formula  space group  system  method  remark  result  experiment
InAl2P3  Cmc21  -  G₀W₀@r²SCAN, before the exciton  -  calculated QP gap E$_{g}$ (G₀W₀, no e–h interaction) 2.79 eV  -
TaGa$_{2}$SbO$_{8}$  C2/c  -  r2SCAN meta-GGA  -  density ρ 7.43 g/cc; ΔE vs. competing phases 13 meV per atom; cohesive energy 5.43 eV atom⁻¹  -
Ag2CdSiS4  P21/c  -  the study of doping limits (r²SCAN, against HSE06's band edges)  -  p-type doping limit above the VBM 0.40 eV; E$_{C}$ − E$_{F}$ at the n-type doping limit 1.10 eV; doping limit (lesser of n-type and p-type) 0.40 eV  -
Y2Zr5O13  P1  -  r2SCAN meta-GGA  -  volume 12.0 A^3/atom  -
Zr$_{2}$Ba$_{2}$SeS$_{5}$  Pmc2$_{1}$  -  r²SCAN+rVV10  -  hydrogenic donor binding energy 1.8 meV; a$_{B}$* of a hydrogen-like donor 71.5 angstrom; static relative permittivity ε$_{r}$ screening a point charge 56.2  -
NdTlS$_{2}$  R-3m  -  r²SCAN+rVV10  -  rigidity modulus 27 GPa; elastic modulus (E) 68 GPa  -
Tb$_{3}$AsSe$_{3}$  Pm-3m  -  r²SCAN+rVV10  -  ΔE$_{f}$ -2.01 eV atom⁻¹  -
SrCa2Al6C6  P-31m  -  r2SCAN meta-GGA  -  density ρ 3.32 g/cc; ΔE vs. competing phases 11 meV per atom; cohesive energy 5.18 eV atom⁻¹  -
ilmenite-type TaLiO$_{3}$  R-3  -  r2SCAN meta-GGA  -  density ρ 7.01 g/cc; ΔE vs. competing phases 53 meV per atom; cohesive energy 6.50 eV atom⁻¹  TaLiO3 (R3c): density = 7.454 g/cm³
Cu$_{6}$NiGe  P4/mmm  (112) surface  r2SCAN meta-GGA  on (112), next to Cu and Ni  dissociative chemisorption energy of H$_{2}$ with fragments on neighbouring sites at the r²SCAN level -1.13 eV  -
Al$_{5}$Si$_{4}$C$_{4}$N$_{5}$  Cmc2$_{1}$  -  r²SCAN+rVV10  -  volume 10.3 A^3/atom  -
Ba$_{2}$P$_{2}$S$_{6}$  P-3m1  -  r²SCAN+rVV10  -  volume 24.1 A^3/atom  Ba2P2S6 (P21/c): volume = 25.44 Å³/atom (diffraction)
PtW$_{4}$C$_{3}$  P-6m2  -  r2SCAN meta-GGA  -  ΔE$_{f}$ -0.16 eV atom⁻¹  -
K2Ag3In  Pmma  -  r2SCAN meta-GGA  -  magnetization M 0.00 μB/atom  -
GaNi$_{2}$Si$_{2}$  I4/mmm  -  r2SCAN meta-GGA  -  ΔE$_{f}$ -0.14 eV atom⁻¹  -
Ba$_{2}$C$_{3}$  Pnnm  -  r²SCAN+rVV10  -  density ρ 5.08 g/cc; cohesive energy 5.66 eV atom⁻¹  -
NaBeP  P63/mmc  -  r²SCAN+rVV10  -  bulk modulus B$_{0}$ 56 GPa  -
PtYAsO$_{6}$  P-31c  -  r2SCAN meta-GGA  -  volume 11.8 A^3/atom  -
TiHf$_{2}$Lu$_{3}$C$_{4}$  P-3m1  -  r2SCAN meta-GGA  -  volume 16.0 A^3/atom  -
LuHO  F-43m  (110) surface  r2SCAN meta-GGA  -  surface energy per unit area 1.22 J m⁻²  -
Fe3Ru2Si3  P63/mcm  -  r2SCAN meta-GGA  -  volume 12.8 A^3/atom  -
Ti2CoRu2Si  P-3m1  -  r2SCAN meta-GGA  -  bulk modulus B$_{0}$ 225 GPa  -
BeMoTi$_{2}$  P4/mmm  -  r2SCAN meta-GGA  -  ΔE$_{f}$ -0.10 eV atom⁻¹  -
NbBC  Cmcm  -  r2SCAN meta-GGA  -  ΔE$_{f}$ -0.36 eV atom⁻¹  -